[DFT (PBE)] B2MgO6Sn in R-3, rhombohedral, Si substituting for B (Si_B), doped with 25% silicon (remark: doubtful): net spin moment of the cell = 0.438 μB, largest spin moment on one atom = 0.170 μB
[r2SCAN+D3(BJ)] Sb2Se2Te in R-3m, rhombohedral, isolated sheet, number of layers: 1: electron affinity = 4.50 eV
[MACE-MPA-0 (machine-learned potential)] β-Sn in I41/amd: volume = 28.4 Å³ per atom [experimental value: volume 27.06 Å³/atom (298 K, diffraction)]
[rVV10] GeSb2S4 in R3m: theoretical widest gap near the Fermi level = 0.214 eV, theoretical gap between filled and empty levels = 0.214 eV
[DFT (LDA)] SbVS4 in P-6m2, Hg substituting for Sb, 1 in 4: density of states within about 0.4 eV of the Fermi level = 0.674 states/eV per atom, spin polarisation near the Fermi level = -0.87 %, largest spin moment on one atom = 0.045 μB
[PET-OMat-S (machine-learned potential)] C6Si5Sn in C2, monoclinic, neutral C-on-Si antisite (C_Si) (site 1 of 3), relative to the pure elements, supercell of 36 atoms: formation energy = 3.89 eV
[DFT (PBEsol)] S3SeSn2 in Imm2, orthorhombic, Al substituting for Sn (Al_Sn) (next to 5 S and 1 Se), doped with 12.5% aluminum (remark: doubtful): net spin moment of the cell = 0.238 μB, largest spin moment on one atom = 0.057 μB
[DFT (PBEsol)] SnBi2Te4, sheet: electron affinity = 4.38 eV